[DFT-r2SCAN] K2SrP4O12 [I-4]: average volume per atom = 14.8 Å^3/atom [measured: volume 14.83 Å³/atom (diffraction)]